{"formula": "PaCoP", "sg": "P-3m1", "xc": "r2SCAN meta-GGA", "volume [Å³/atom]": 16.4}
{"formula": "Li4SmDy3S8", "sg": "R-3m, rhombohedral", "xc": "r2SCAN meta-GGA", "volume [Å³/atom]": 20.6}
{"formula": "PbCo(SeO3)2", "sg": "Pna2_1, orthorhombic", "expt.": "PbCo(SeO3)2 (Pnma): volume 13.92 Å³/atom (293 K, diffraction)", "xc": "r²SCAN+U", "volume [Å³/atom]": 14.0}
{"formula": "AgCrSnSe3", "sg": "Cmcm, orthorhombic", "xc": "r2SCAN meta-GGA", "volume [Å³/atom]": 23.6}